DFT results

r2SCAN meta-GGA run on Sc₅Hf₆N₁₂ [P3̄m1] finished: net moment = 0.0 μB per atom
HSE06 hybrid DFT run on Th2N2Te [I4/mmm] finished: energy of formation = -2.0 eV per atom
r2SCAN meta-GGA run on PrAl₂Si₂ [P3̄m1] finished: density = 3.91 g/cm³, energy above competing phases = 7 meV/atom, states at Fermi level = 0.34 per eV per atom
r2SCAN+U run on La₃Bi₅O₁₂ [P1̄] finished: volume = 18 Å³ per atom
r2SCAN meta-GGA run on Li₇MgScHf₆N₁₂ [C2], neutral Vac_N finished: change of the net moment by a vacancy = 0.00 μB
GGA-PBEsol run on CsTh2Te3 [P-3m1] finished: energy of formation = -1.2 eV per atom
r2SCAN meta-GGA run on BaCu₂O₄ [C2/m] finished: shear modulus = 26 GPa, Young's modulus = 68 GPa
HSE06 hybrid DFT run on Pb₃SnO₈ [Immm] finished: calculated band gap = 0.5 eV
r2SCAN meta-GGA run on Ba₃Sc₂HfO₈ [P4/mmm], Heᵢ finished: binding energy of one added He atom = -0.40 eV, volume that one added He atom takes up = 2.3 Å³, change of the cell's net moment with one He atom added = 0.00 μB
r2SCAN meta-GGA run on Rb2Ge2O3 [I213] finished: bulk modulus = 33 GPa
r2SCAN meta-GGA run on La₂Pt₂O₇ [Fd3̄m] finished: density = 8.85 g/cm³, cohesive energy = 5.66 eV/atom
r2SCAN meta-GGA run on Zr4Au2C3 [P-3m1] finished: volume = 16 Å³ per atom
r2SCAN+rVV10 run on beta-cristobalite-like CO₂ finished: volume = 7 Å³ per atom [measured: CO2 (Pa-3): volume = 14.82 Å³/atom (150 K, diffraction)]
HSE06 hybrid DFT run on Ca₅Sn₂As₆ [P2/m] finished: calculated band gap = 0.4 eV
HSE06 hybrid DFT run on CdSiP₂ [I4̄2d] finished: energy of formation = -0.3 eV per atom [measured: formation enthalpy = -108.8 kJ/mol]
r2SCAN meta-GGA run on Ba2Cu3Si [P6/mmm], (10-11) surface finished: work function = 2.2 eV
r2SCAN meta-GGA run on CaTi₃SiN₂ [P4/nmm] (remark: the magnetic order is undecided) finished: largest atomic moment = 0.09 μB, magnetisation = 0.04 T, size of the spin polarisation at Fermi level = 3 %, lead of parallel spins over the best other order = 0.0 meV per magnetic atom
r2SCAN meta-GGA run on Ce₂Ni₄Al₃ [Cmce] finished: shear modulus = 39 GPa, Young's modulus = 106 GPa
GGA-PBEsol run on Al₁₂Zr₃₅N₂₅ [C2/m] finished: energy of formation = -1.5 eV per atom
r2SCAN+rVV10 run on Na7AgSi8O8N8 [P1] finished: volume = 11 Å³ per atom
HSE06 hybrid DFT run on ordered ZnTe₀.₂₅S₀.₇₅ [R3m] finished: calculated band gap = 1.2 eV
r2SCAN meta-GGA run on LiMgPO4 [R3] finished: energy of formation = -2.7 eV per atom
r2SCAN+rVV10 run on Sc₃₁As₁₀S₃₀ [P1̄] finished: volume = 21 Å³ per atom
r2SCAN meta-GGA run on Rb₂SrV₂O₆ [I4/mmm] finished: energy of formation = -2.5 eV per atom